Formula & Space group & Case & Theory & Remark & Result & lab value \\
\hline
ordered InTe$_{0.5}$Se$_{0.25}$S$_{0.25}$ & P3m1, trigonal & - & PBE+D3(BJ) & without LO-TO splitting & ω$_{max}$(Γ) 227 cm-1 & - \\
CrBiMoSb$_{3}$ & Pm, monoclinic & - & PBEsol & - & volume per atom 23.1 Å^3/atom & - \\
rhombohedral Bi & R-3m & at 4.5 GPa & PBE & - & lowest Γ-point phonon frequency excluding acoustic modes (imaginary reported as negative) 61.93 cm-1 & - \\
TiS & P63/mmc & -1.5% uniaxial strain along [11-20] & SevenNet-0 (machine-learned potential) & - & volume per atom 14.8 Å^3/atom & unstrained TiS (P63/mmc): volume 15.18 Å³/atom (diffraction) \\
NbW$_{2}$MoSe$_{8}$ & Pmm2, orthorhombic & uniaxially strained by +2% along [001], zero transverse strain & GFN1-xTB (tight binding) & - & strain energy E$_{s}$ 3.269 meV per atom; uniaxial normal stress (compression negative) 2.708 GPa & - \\
Mg$_{2}$ZnO$_{3}$ & C2/m, monoclinic & ε$_{biax}$ = -3% in the (001) plane & PBEsol & - & volume per atom 9.1 Å^3/atom & - \\
SnCdSSe & Pm, monoclinic & ε$_{biax}$ = +1.5% in the (001) plane & rev-vdW-DF2 & - & volume per atom 24.8 Å^3/atom & - \\
Co$_{3}$NiSi$_{8}$ & C2/m, monoclinic & under uniaxial strain of -3.6% in the [001] direction & PBE & - & distance from nickel to the furthest atom in its first coordination sphere 2.353 Å; mean lateral strain ε$_{lat}$ 1.201 % & - \\
ordered Mg$_{0.25}$Zn$_{0.75}$Se$_{0.5}$Te$_{0.5}$ & Pm, monoclinic & - & HSE06 & - & calculated band gap E$_{g}$ 2.03 eV & - \\
SnPSe$_{3}$ & C2/m, monoclinic & - & HSE06@PBE & - & calculated minimum direct energy gap 1.099 eV & SnPSe3 (Pc): band gap 2.0 eV (77 K) \\
Ge$_{4}$Sb$_{3}$Br$_{3}$ & P2$_{1}$/m, monoclinic & - & LDA & - & D(E) averaged from about 0.4 eV below to about 0.4 eV above E$_{F}$ 0.428 states/eV per atom & - \\
Pt$_{2}$HgTe$_{3}$ & P-3m1, trigonal & ε$_{biax}$ = -3% in the (0001) plane & r2SCAN & - & D(E) averaged from about 0.4 eV below to about 0.4 eV above E$_{F}$ 0.218 states/eV per atom; strain energy E$_{s}$ 16.64 meV per atom; average in-plane stress (tensile positive) -3.578 GPa & - \\
Sr2CoVO6 & P4/mmm & - & PET-OMat-S (machine-learned potential) & - & volume per atom 11.8 Å^3/atom & - \\
ordered CaZr$_{0.5}$Ti$_{0.5}$O$_{3}$ & P4/mmm, tetragonal & - & r2SCAN & - & volume per atom 12.8 Å^3/atom & - \\
SnSi$_{2}$Ge$_{3}$ & P3m1, trigonal & - & PET-OMat-S (machine-learned potential) & - & stiffness matrix element C44 33.33 GPa & - \\
Nb$_{4}$O$_{5}$S$_{5}$ & P-1, triclinic & - & SevenNet-0 (machine-learned potential) & - & lowest Γ-point phonon frequency excluding acoustic modes (imaginary reported as negative) -84.52 cm-1 & - \\
In$_{2}$Cu & P-3m1, trigonal & - & PBE & - & ρ$_{calc}$ 7.587 g/cm³; average nearest-neighbor distance ⟨d$_{NN}$⟩ 2.750 Å; lattice parameter along the a axis 3.381 Å; c-axis length 6.482 Å; average nearest-neighbor distance at the 12-coordinate In site 3.192 Å & - \\
Ba$_{2}$O$_{6}$RuSn & #123 & - & MACE-MPA-0 (machine-learned potential) & - & bulk modulus 142 GPa & - \\
Mg$_{2}$Al$_{5}$ & I4/mmm, tetragonal & under uniaxial strain of -2.4% in the [110] direction & PBEsol & - & mean lateral strain ε$_{lat}$ 0.635 % & - \\
ordered Sn$_{0.5}$Si$_{0.25}$Ge$_{0.25}$O$_{2}$ & P1, triclinic & ε$_{biax}$ = -0.8% in the (010) plane & PBEsol & - & volume per atom 17.9 Å^3/atom & - \\
alpha-Ta2C & P-3m1 & +2.4% biaxial strain in the (0001) plane, other dimensions held & LDA & - & density of states at the Fermi level 0.238 states/eV per atom; Fermi velocity averaged over the Fermi surface 4.040 10⁵ m/s; strain energy E$_{s}$ 32.16 meV per atom; average in-plane stress (tensile positive) 15.18 GPa & - \\
MnFe$_{2}$Ni & P4/mmm, tetragonal & under uniaxial strain of -2% in the [001] direction & CHGNet 0.3.0 (machine-learned potential) & - & volume per atom 10.6 Å^3/atom & - \\
Ta$_{3}$Mo$_{3}$N$_{4}$ & P4mm, tetragonal & under uniaxial strain of +0.5% in the [110] direction & PBE & without LO-TO splitting & ω$_{max}$(Γ) 592 cm-1 & - \\
ordered In$_{0.25}$Ga$_{0.75}$Se$_{0.75}$S$_{0.25}$ & P3m1, trigonal & ε$_{biax}$ = +1.2% in the (0001) plane & PBE+D3(BJ) & - & m$_{h}$* (harmonic average over directions) 0.188 m_e; strain energy E$_{s}$ 2.289 meV per atom; average in-plane stress (tensile positive) 1.197 GPa & - \\